Simulation summary

When ZrMo2 Laves phase is calculated with PET-OMat-S (machine-learned potential), the lowest Γ-point phonon frequency excluding acoustic modes (imaginary reported as negative) is 164.2 cm-1.
We ran r²SCAN on Sn3Sb [Pmmm] and found that its mean atomic volume is 28.7 A^3/atom.
We ran optB88-vdW on monoclinic ZrSi5C2Ge4 [Pm, No. 6] (remark: doubtful) and found that its density of electronic states g(E) within roughly 0.4 eV on either side of the Fermi level is 0.152 states/eV per atom.
When rhombohedral Cs2GeCl3I3 [R3m, No. 160] (in the unit cell of Cs2SnCl3I3) is calculated with GGA-PBEsol, the average nearest-neighbor distance ⟨dNN⟩ is 2.788 Å and the mean Ge-site bond distance (CN = 3) is 2.310 Å.
We ran PET-MAD-S 1.6 (machine-learned potential) on YW6P4Cl4 [P-1] and found that its E_form is -0.46 eV per atom.
When rhombohedral NaCrSe2 [R-3m, No. 166] is calculated with revPBE, the total magnetic moment per atom is 0.75 μB per atom. As measured, it has a saturation moment per atom of 0.75 μB (single crystal, in a saturating field, 2 K, SQUID magnetometry).
When tetragonal PbSnTe2 [P4/mmm, No. 123] (uniaxially strained by +2.4% along [001], zero transverse strain) is calculated with r²SCAN, the average nearest-neighbor distance ⟨dNN⟩ is 3.229 Å, the minimum first-shell distance around Pb is 3.229 Å and the longest Pb–neighbour distance in the first coordination sphere is 3.307 Å.
When hexagonal InS [P63/mmc, No. 194] is calculated with rev-vdW-DF2, the Voigt–Reuss–Hill shear modulus is 15.93 GPa, the isotropic Young's modulus in the Voigt–Reuss–Hill (VRH) scheme is 40.70 GPa, the C11 is 71.07 GPa, the C12 is 24.02 GPa and the C13 is 15.20 GPa.
We ran rev-vdW-DF2 on hexagonal ZnSiN2 [P-6m2, No. 187] and found that its mean atomic volume is 12.1 A^3/atom.
When rhombohedral MgTl2As2 [R-3m, No. 166] is calculated with PBE+D3(BJ) (remark: doubtful), the lowest Γ-point phonon frequency excluding acoustic modes (imaginary reported as negative) is 34.72 cm-1.
When PbHfO2S [P4/mmm] is calculated with GGA-PBE, the me* is 0.19 m_e.
When orthorhombic MnFeNi6 [Cmmm, No. 65] is calculated with SevenNet-0 (machine-learned potential), the mean atomic volume is 11.2 A^3/atom.